Simulation summary

At the r2SCAN level, Al4SiS8 in I-4m2, no. 119 shows a volume of 23 Å³/atom.
At the r2SCAN level, ZrNb8 in I4/mmm shows a volume of 19 Å³/atom.
According to r2SCAN, KNaLiAs in P-3m1, no. 164 has a volume of 25 Å³/atom.
According to r2SCAN+U, CaThV2O8 in I-4 has a volume of 13 Å³/atom.
At the r2SCAN level, titanium digermanide in P6222, no. 180 shows a volume of 16 Å³/atom. In experiments on TiGe2 (Fddd), the volume is 15.97 Å³/atom (diffraction).
At the r2SCAN+U level, Mg3NiO4 in P4/mmm, no. 123 shows a volume of 9 Å³/atom.
According to r2SCAN, rubidium tantalate in Fd-3m, no. 227 has a volume of 15 Å³/atom. Measurements on RbTaO3 (C2/m) find a volume of 16.53 Å³/atom (diffraction).
According to r2SCAN+rVV10, K5InS4 in Pbca, no. 61 has a volume of 33 Å³/atom.
At the r2SCAN level, FeCo4Al in C2/m, no. 12 shows a volume of 11 Å³/atom.
At the r2SCAN level, MgAl3SiP5 in P1, no. 1 shows a volume of 21 Å³/atom.
At the r2SCAN+rVV10 level, Mg2In2SeS4 in P-3m1 shows a volume of 23 Å³/atom.
At the r2SCAN level, Y2Pt6Ge in C2/m shows a volume of 18 Å³/atom.
According to r2SCAN+rVV10, BaSr3Zn4Sn19 in R3m, no. 160 has a volume of 30 Å³/atom.
At the r2SCAN+U level, Na2NiSnO4 in P2/m shows a volume of 11 Å³/atom.
At the r2SCAN+rVV10 level, copper(I) sulfide in Pn-3m, no. 224 shows a volume of 19 Å³/atom. As measured, Cu2S (P43212) has a volume of 15.02 Å³/atom (diffraction).
At the r2SCAN level, boron arsenide in P42/mnm, no. 136 shows a volume of 14 Å³/atom. In the lab, BAs (F-43m) shows a volume of 13.63 Å³/atom (diffraction).
At the r2SCAN level, Ca6LaPt3 in P63mc, no. 186 shows a volume of 30 Å³/atom.
According to r2SCAN+U, Sr3Cu2O5 in Immm, no. 71 has a volume of 14 Å³/atom.
According to r2SCAN+rVV10, Li2Ca3Ge2Te4Se2 in R-3m, no. 166 has a volume of 26 Å³/atom.
According to r2SCAN, Cs3Bi2V3O12 in Cc, no. 9 has a volume of 18 Å³/atom.
According to r2SCAN, Li2BeSi5 in P212121, no. 19 has a volume of 17 Å³/atom.
At the r2SCAN level, MgNbB4 in P6/mmm, no. 191 shows a volume of 9 Å³/atom.
At the r2SCAN+rVV10 level, Bi14O14(TeO3)4Te3 in Fmm2, no. 42 shows a volume of 17 Å³/atom.
According to r2SCAN, Fe2Co in P-3m1, no. 164 has a volume of 11 Å³/atom.